DFT results

[r2SCAN] MnV2 (I4/mmm), biaxial ε_∥ = -1.5%, (110) plane: lowest zone-centre optic mode frequency (negative when imaginary) = 230.4 cm-1
[PBEsol] ZnTi5 (P4/mmm): in-plane ρλ product = 7.384 10⁻¹⁶ Ω m², c-axis resistivity–mean free path product = 14.21 10⁻¹⁶ Ω m², ν_H = 0.344, polycrystalline longitudinal elastic wave velocity v_l = 5.673 km/s, v_t (polycrystal) = 2.768 km/s, Debye temperature derived from elastic moduli = 366.3 K
[PBEsol] MgC2 (P42/mnm), biaxial ε_∥ = -0.8%, (110) plane: lowest zone-centre optic mode frequency (negative when imaginary) = -114.0 cm-1, mean high-frequency relative permittivity = 4.334, polarization-averaged long-wavelength refractive index = 2.082
[AM05] AlInMgO4 (R3m): theoretical direct band gap = 2.855 eV
[vdW-DF-C09] In (R-3m): D(E) averaged from about 0.2 eV below to about 0.2 eV above E_F = 0.523 states/eV per atom, ħω_p (directional average) = 9.427 eV, basal-plane Drude plasma energy ħω_p = 9.162 eV, intraband plasma energy for polarisation parallel to the c axis = 9.934 eV, direction-averaged ρλ = 7.972 10⁻¹⁶ Ω m², in-plane ρλ product = 8.329 10⁻¹⁶ Ω m²; vs expt.: In (I4/mmm): plasma energy 10.9 eV (unrestricted Drude plus two-Lorentz fit)
[MS-PBEl] K2AuCl4 (P4/mmm) (remark: doubtful: a missing or small moment may come from starting with too little spin, or none): D(E) averaged from about 0.4 eV below to about 0.4 eV above E_F = 0.360 states/eV per atom
[HISS] Co2Al2Si (P-3m1): bulk modulus = 192 GPa
[r2SCAN] B4NP2As (Pmm2): reciprocal of the direction-averaged inverse hole effective mass = 0.287 m0
[PBEsol] PbSrF6 (Fm-3m): effective mass of electrons = 0.93 m0
[r²SCAN+SOC] InGa5P3Bi3 (P3m1): theoretical energy band gap = 0.00 eV
[r2SCAN] Ti2C (Pbcn): D(E) averaged from about 0.4 eV below to about 0.4 eV above E_F = 0.727 states/eV per atom, energy relative to the Fd-3m phase = 61.53 meV per atom
[PBEsol] MgSe (P42/mnm) (remark: without LO-TO splitting): highest-frequency Γ mode without LO–TO splitting = 309 cm-1